First-principles data

Y6IrO12 in R-3 (uniaxially strained by +3% along [0001]) was studied in r2SCAN, where its largest local spin magnetic moment μ_spin equals 1.675 μ_B, its E(ε) − E(0) equals 6.838 meV atom⁻¹ and its uniaxial stress (+ tensile, − compressive) equals 5.384 GPa. Within r²SCAN+rVV10, alpha-NiMoO4 in C2/m (+2.4% biaxial strain in the (001) plane, other dimensions held) is found to have a largest local spin magnetic moment μ_spin of 1.677 μ_B, an E(ε) − E(0) of 12.74 meV atom⁻¹ and an average in-plane normal stress (+ tensile, − compressive) of 6.590 GPa. Measurements on unstrained NiMoO4 (C2/m) find an ordered moment of 1.45 μB (for Ni, 1.5 K, neutron powder diffraction). Within N12, a sheet of NpSO5 (both in-plane lattice constants changed by +1.2%) is found to have a largest local spin magnetic moment μ_spin of 1.113 μ_B. CoN2 in P21/c (using the IrN2 cell parameters) was studied in HSE06, where its largest local spin magnetic moment μ_spin equals 2.071 μ_B. CsTlVF2Br4 in I-4m2 was studied in PBEsol, where its largest local spin magnetic moment μ_spin equals 0.943 μ_B. Within r2SCAN, LaCuF6 in R-3m (using the AcCuF6 cell parameters) is found to have a largest local spin magnetic moment μ_spin of 1.151 μ_B. GdAu2Li in Fm-3m was studied in PBEsol, where its largest local spin magnetic moment μ_spin equals 7.040 μ_B. VTe2 in P-6m2 (using the MoTe2 cell parameters) was studied in r²SCAN+rVV10, where its largest local spin magnetic moment μ_spin equals 1.195 μ_B. LuCoF5 in C2/c was studied in PBEsol, where its largest local spin magnetic moment μ_spin equals 2.684 μ_B. Within HSEsol, La2RuScSe6 in Fm-3m (at p = 1 GPa) (remark: doubtful) is found to have a largest local spin magnetic moment μ_spin of 0.669 μ_B. Within HSE06, MgMnW2O8 in P2 (spiral order, spins rotating in 120° steps) is found to have a largest local spin magnetic moment μ_spin of 4.512 μ_B and an energy difference ΔE with respect to the FM-initialised solution of -4.697 meV per Mn atom. C12H16Cl2CuN4O8 in P-1 was studied in r2SCAN, where its largest local spin magnetic moment μ_spin equals 0.001 μ_B. Within TASK, CaMnSb2 in P4/nmm (+3% (001) biaxial strain) is found to have a largest local spin magnetic moment μ_spin of 4.339 μ_B. ordered La3MnIn0.5Ga0.5S7 in P3 (spin-polarized, FM) was studied in PBEsol, where its largest local spin magnetic moment μ_spin equals 4.180 μ_B. CdMnS2 in Cm was studied in PBEsol, where its largest local spin magnetic moment μ_spin equals 3.987 μ_B. CaVO2 in C2/m was studied in PBEsol+SOC, where its largest local spin magnetic moment μ_spin equals 2.233 μ_B and its maximum on-site orbital magnetic moment (absolute value) equals 0.028 μ_B. Within PBEsol, CrVF6 in R-3 (using the CrMoF6 cell parameters) is found to have a largest local spin magnetic moment μ_spin of 2.914 μ_B. Within HSE06, FeSbO4 in I41md (-2.4% biaxial strain in the (001) plane) (remark: doubtful: the result may have an error that comes from the set-up or the analysis) is found to have a largest local spin magnetic moment μ_spin of 4.134 μ_B. Within AM05+U, cubic perovskite KNiF3 is found to have a largest local spin magnetic moment μ_spin of 1.827 μ_B. As measured, it has an ordered moment of 2.2 μB (cubic, for Ni, 4.2 K). ZnNiO2 in Pmmm was studied in AM05, where its largest local spin magnetic moment μ_spin equals 1.244 μ_B. Within PBEsol+U, CrHfF6 in I4/mmm (spins ferromagnetic) is found to have a largest local spin magnetic moment μ_spin of 3.748 μ_B. Sm2CN2O2 in P-3m1 was studied in HSE06, where its largest local spin magnetic moment μ_spin equals 4.888 μ_B. Within HSE06, U2RuGa8 in P4/mmm (uniaxially strained by +1.6% along [001]) (remark: not the ground state; doubtful) is found to have a largest local spin magnetic moment μ_spin of 2.367 μ_B, an E(ε) − E(0) of 2.190 meV atom⁻¹ and a uniaxial stress (+ tensile, − compressive) of 2.365 GPa. Within r2SCAN, NaAgBaMnV2O8 in P3m1 is found to have a largest local spin magnetic moment μ_spin of 4.392 μ_B.